rigid-ion Morse (force field) gives GeSnSi2O8 [Pmmm] a V/N of 9 A^3/atom.

PET-OMAD-S (machine-learned potential) gives Al3CuPt [P3m1] a V/N of 15 A^3/atom.

PET-OMat-S (machine-learned potential) predicts that LiNaSb2Se4 [Cm] has a V/N of 26 A^3/atom.

PET-OMat-S (machine-learned potential) predicts that InN4ScY2 [I4/mmm] has a V/N of 14 A^3/atom.

PBE+D3(BJ) predicts that Ga4SSeTe2 [Pm] has a V/N of 26 A^3/atom.

PET-OMat-S (machine-learned potential) gives Ag3Pd [Pm-3m] a V/N of 17 A^3/atom.

GGA-PBEsol predicts that GeHf2O8Si [Cmmm] has a V/N of 11 A^3/atom.

r²SCAN gives PbSnTe2 [P4/mmm] a V/N of 34 A^3/atom.

GGA-PBE predicts that BaO6SrZr2 [Fm-3m] has a V/N of 15 A^3/atom.

GGA-PBE gives CoNiGeSi [P21] a V/N of 12 A^3/atom.

vdW-DF-C09 gives Hf2S4SeTeZr [Cm] a V/N of 24 A^3/atom.

PET-OMat-S+D3(BJ) (machine-learned potential) predicts that Ni2SiTeY2 [R3m] has a V/N of 19 A^3/atom.

PET-MAD-S 1.6 (machine-learned potential) predicts that Ga4As3N [P-43m] has a V/N of 19 A^3/atom.

PET-OMAD-S (machine-learned potential) predicts that AlAs2In4P2Sb [C2] has a V/N of 27 A^3/atom.

r²SCAN predicts that In3GaSb4 [P-43m] has a V/N of 34 A^3/atom.

r²SCAN gives AlCs2GaS4 [C2] a V/N of 31 A^3/atom.

rVV10 gives ScGe2GaTe5 [P3m1] a V/N of 29 A^3/atom.

PET-OMAD-S (machine-learned potential) gives GeMg4N8Si2Sn [P1] a V/N of 12 A^3/atom.

r²SCAN gives La3NbO7 [Cmcm] a V/N of 15 A^3/atom. As measured, La3NbO7 (Cmcm) has a volume of 15.01 Å³/atom (diffraction).

SevenNet-l3i5 (machine-learned potential) predicts that HfPdSi [Pnma] has a V/N of 16 A^3/atom. In experiments on it, the volume is 16.05 Å³/atom (diffraction).

GGA-PBEsol gives CaMgSi2O6 [R-3] a V/N of 11 A^3/atom. In experiments on CaMgSi2O6 (C2/c), the volume is 10.98 Å³/atom (diffraction).

PBE+D3(BJ) predicts that H2Li2O5S [P2_1] has a V/N of 10 A^3/atom. Experiment gives H2Li2O5S (P21) a volume of 10.33 Å³/atom (diffraction).

PET-OMat-S (machine-learned potential) predicts that titanium dioxide(B) [C2/m] has a V/N of 12 A^3/atom. Measurements on TiO2 (P42/mnm) find a volume of 10.38 Å³/atom (diffraction).

GGA-PBE predicts that SSeSn [Imma] has a V/N of 26 A^3/atom.